Computed values

r2SCAN gives Sc5Ti4N6 (P-1) a cell volume per atom of 13 Å3/atom.
r2SCAN predicts that a neutral Mn monovacancy in Sc3Mn3Al7Si5 (P6_3/mmc) has a total magnetic moment difference (cell with one vacancy minus perfect cell) of 0.13 μ_B.
r2SCAN+rVV10 predicts that a (211)-oriented surface of Ba2SrBeO4 (C2/c) (atoms: as cut) has an IE (semilocal DFT) of 2.08 eV and a semi-local DFT electron affinity (EA) of -1.21 eV.
r2SCAN predicts that AlO(OH) (Cmc21) has a calculated band gap of 6.1 eV.
r2SCAN predicts that Fe4Ni5Al10 (P4/m) has a bulk modulus of 131 GPa.
r2SCAN+rVV10 predicts that RuTeS (Pmn21) has a total magnetic moment per atom of 0.0 μ_B/atom.
r2SCAN+rVV10 gives Ni4Cu4Bi3Sb (Fm-3m) a total magnetic moment per atom of 0.0 μ_B/atom.
Experiment gives ThC2 (C2/c) a volume of 14.69 Å³/atom (diffraction). r2SCAN gives ThC2 (I4/mmm) (spin-paired calculation) a cell volume per atom of 15 Å3/atom.
G0W0 from r2SCAN gives TlBH4 (F-43m) a calculated G0W0 band gap of 6.12 eV.
r2SCAN predicts that SrCu2GeS4 (P3_121) has a total magnetic moment per atom of 0.0 μ_B/atom.
r2SCAN predicts that BaAg5 (P6/mmm) has a heat of formation of -0.2 eV per atom.
r2SCAN gives AgZnSiO2(BO3) (P6_5) a mass per unit volume of 3.16 g cm⁻³, an E_hull (compound itself excluded from the hull) of 115 meV per atom and a cohesive energy Ec of 5.29 eV per atom.
r2SCAN gives CdBeTe2 (Pna2_1) a mass per unit volume of 5.54 g cm⁻³, an E_hull (compound itself excluded from the hull) of 22 meV per atom and a cohesive energy Ec of 2.85 eV per atom.
band alignment (HSE06, as a correction to r2SCAN+rVV10) gives a (011)-oriented surface of GeSi2O6 (Pbcn) (against: GaAs) (remark: about 0.8 eV more on a face of like energy) a conduction-band discontinuity with respect to GaAs (HSE06 hybrid functional, lowest-energy surface) of 1.03 eV and a lower of the HSE06 electron and hole injection barriers from GaAs of 1.03 eV.
HSE06 gives PbTe23S12O84 (P1) a calculated band gap of 2.7 eV.
r2SCAN+rVV10 gives InBrCl2 (C2/c) a mass per unit volume of 3.93 g cm⁻³, an E_hull (compound itself excluded from the hull) of 4 meV per atom and a cohesive energy Ec of 2.97 eV per atom.
r2SCAN predicts that a (131)-oriented surface of Zr4BN2 (Cmcm) has a γ_surf of 2.1 J/m^2.
r2SCAN+rVV10 gives Zr2O2SeS (P4/nmm) a heat of formation of -2.8 eV per atom.
r2SCAN gives BaAg2Al3 (P6/mmm) a total magnetic moment per atom of 0.0 μ_B/atom.
r2SCAN gives a (001)-oriented surface of Pd3S (Cmcm) a γ_surf of 1.1 J/m^2.
r2SCAN gives Ta19O20 (Cmmm) a mass per unit volume of 12.91 g cm⁻³, an E_hull (compound itself excluded from the hull) of 24 meV per atom, a cohesive energy Ec of 7.55 eV per atom and a N(EF) of 0.25 per eV per atom.
G0W0 from r2SCAN gives Ba3H2Si2O6 (Pmn21) a calculated G0W0 band gap of 7.69 eV.
HSE06 predicts that MgAl2ON2HF (P-3m1) has a calculated smallest direct gap of 0.47 eV.
r2SCAN predicts that a (0001)-oriented surface of V2Ga2C (P6_3/mmc) has a γ_surf of 1.5 J/m^2.